First-principles data

Task: estimate the HSE result for Ba$_{4}$La$_{2}$AlInO$_{2}$ (I4/mmm, no. 139).
Answer: volume per atom 30 Å^3/atom

Q: What does r2SCAN+D3(BJ)-ATM give for YCuOTe (P4/nmm, no. 129)?
A: The volume per atom is 18 Å^3/atom.

Task: estimate the revTPSS result for Zr$_{2}$Se (P4/nmm, no. 129).
Answer: volume per atom 21 Å^3/atom
When Zr2Se (Pnnm) is measured, the volume is 19.98 Å³/atom (diffraction).

Q: What does r²SCAN give for Ca$_{2}$CdIn (P4/mmm, no. 123)?
A: The volume per atom is 28 Å^3/atom.